{"compound": "zinc-blende InAs", "space_group": "F-43m", "experiment": "C44 39.6 GPa (single crystal, 300 K)", "method": "r2SCAN+D4", "elastic stiffness c33 [GPa]": 84.2, "elastic stiffness c44 [GPa]": 38.9, "elastic stiffness c66 [GPa]": 38.9}
{"compound": "rocksalt silver chloride", "space_group": "Fm-3m, no. 225", "experiment": "C44 6.25 GPa (NaCl structure, single crystal, 298 K)", "method": "SCAN", "elastic stiffness c33 [GPa]": 74.1, "elastic stiffness c44 [GPa]": 5.6, "elastic stiffness c66 [GPa]": 5.6}
{"compound": "Nb4AlC3 MAX phase", "method": "revPBE", "elastic stiffness c33 [GPa]": 338, "elastic stiffness c44 [GPa]": 155, "elastic stiffness c66 [GPa]": 149}
{"compound": "spinel zinc gallate", "space_group": "Fd-3m, no. 227", "method": "RPBE", "elastic stiffness c33 [GPa]": 216, "elastic stiffness c44 [GPa]": 102, "elastic stiffness c66 [GPa]": 102}
{"compound": "AlB2-type vanadium diboride", "space_group": "P6/mmm, no. 191", "method": "revPBE+D3", "elastic stiffness c33 [GPa]": 534, "elastic stiffness c44 [GPa]": 270, "elastic stiffness c66 [GPa]": 314}
{"compound": "scheelite-type barium molybdate", "method": "PBE0", "elastic stiffness c33 [GPa]": 83.6, "elastic stiffness c44 [GPa]": 27.8, "elastic stiffness c66 [GPa]": 31.4}
{"compound": "niobium triselenide", "space_group": "P21/m, no. 11", "method": "DFT-PBEsol", "elastic stiffness c33 [GPa]": 98.3, "elastic stiffness c44 [GPa]": 33.2, "elastic stiffness c66 [GPa]": 12.7}
{"compound": "Zr2InC MAX phase", "method": "vdW-DF-cx", "elastic stiffness c33 [GPa]": 229, "elastic stiffness c44 [GPa]": 78.9, "elastic stiffness c66 [GPa]": 98.2}
{"compound": "α-molybdenum disilicide", "space_group": "I4/mmm, no. 139", "experiment": "C33 514.5 GPa, C44 204.2 GPa, C66 193.6 GPa", "method": "r2SCANh", "elastic stiffness c33 [GPa]": 563, "elastic stiffness c44 [GPa]": 223, "elastic stiffness c66 [GPa]": 212}
{"compound": "dicalcium ferrite", "space_group": "Pnma, no. 62", "method": "LAK", "elastic stiffness c33 [GPa]": 226, "elastic stiffness c44 [GPa]": 69.7, "elastic stiffness c66 [GPa]": 65.4}
{"compound": "molybdenum borocarbide", "space_group": "Cmcm, no. 63", "method": "HSE06+D3", "elastic stiffness c33 [GPa]": 679, "elastic stiffness c44 [GPa]": 208, "elastic stiffness c66 [GPa]": 219}
{"compound": "sinoite (disilicon dinitride oxide)", "method": "HSEsol", "elastic stiffness c33 [GPa]": 334, "elastic stiffness c44 [GPa]": 143, "elastic stiffness c66 [GPa]": 79.4}
{"compound": "YIG", "space_group": "Ia-3d, no. 230", "experiment": "C44 76.6 GPa (garnet, 298 K)", "method": "r2SCAN+D4", "elastic stiffness c33 [GPa]": 271, "elastic stiffness c44 [GPa]": 75.0, "elastic stiffness c66 [GPa]": 75.0}
{"compound": "C16 Zr2Ni", "space_group": "I4/mcm, no. 140", "experiment": "C33 147 GPa (CuAl2 (C16) type), C44 23.99 GPa (single crystal, 293 K), C66 9.66 GPa (single crystal, 293 K)", "method": "rVV10", "elastic stiffness c33 [GPa]": 160, "elastic stiffness c44 [GPa]": 24.1, "elastic stiffness c66 [GPa]": 9.7}
{"compound": "cesium thiocyanate", "space_group": "Pnma, no. 62", "method": "r2SCAN+D4", "elastic stiffness c33 [GPa]": 29.5, "elastic stiffness c44 [GPa]": 2.8, "elastic stiffness c66 [GPa]": 3.6}
{"compound": "dhcp lanthanum", "method": "B3LYP", "elastic stiffness c33 [GPa]": 50.1, "elastic stiffness c44 [GPa]": 12.4, "elastic stiffness c66 [GPa]": 13.5}
{"compound": "dolomite calcium magnesium carbonate", "space_group": "R-3, no. 148", "experiment": "C33 112.8 GPa (ultrasonic), C44 39.1 GPa (Brillouin scattering)", "method": "MS2", "elastic stiffness c33 [GPa]": 113, "elastic stiffness c44 [GPa]": 41.4, "elastic stiffness c66 [GPa]": 70.4}
{"compound": "hübnerite (manganese tungstate)", "method": "hybrid DFT (HSE06)", "elastic stiffness c33 [GPa]": 269, "elastic stiffness c44 [GPa]": 61.3, "elastic stiffness c66 [GPa]": 24.8}
{"compound": "Bi2Ge3O9", "space_group": "P63/m, no. 176", "method": "HSE06+D3", "elastic stiffness c33 [GPa]": 81.1, "elastic stiffness c44 [GPa]": 31.5, "elastic stiffness c66 [GPa]": 48.8}
{"compound": "cadmium antimonide", "space_group": "Pbca, no. 61", "method": "DFT-PBEsol", "elastic stiffness c33 [GPa]": 74.3, "elastic stiffness c44 [GPa]": 13.0, "elastic stiffness c66 [GPa]": 21.0}
{"compound": "dinickel silicide", "space_group": "Pnma, no. 62", "method": "r2SCAN+rVV10", "elastic stiffness c33 [GPa]": 372, "elastic stiffness c44 [GPa]": 66.0, "elastic stiffness c66 [GPa]": 81.3}
{"compound": "rhodochrosite (MnCO3)", "space_group": "R-3c", "experiment": "C33 133 GPa (Brillouin scattering), C44 44.5 GPa (Brillouin scattering), C66 66 GPa (Brillouin scattering)", "method": "r2SCAN+rVV10", "elastic stiffness c33 [GPa]": 129, "elastic stiffness c44 [GPa]": 44.7, "elastic stiffness c66 [GPa]": 63.5}
{"compound": "gamma′-trinickel aluminide", "space_group": "Pm-3m, no. 221", "experiment": "C44 125.8 GPa (cubic, single crystal)", "method": "optB86b-vdW", "elastic stiffness c33 [GPa]": 259, "elastic stiffness c44 [GPa]": 135, "elastic stiffness c66 [GPa]": 135}
{"compound": "monoclinic neodymium phosphate", "method": "DFT (r2SCAN)", "elastic stiffness c33 [GPa]": 202, "elastic stiffness c44 [GPa]": 57.4, "elastic stiffness c66 [GPa]": 54.6}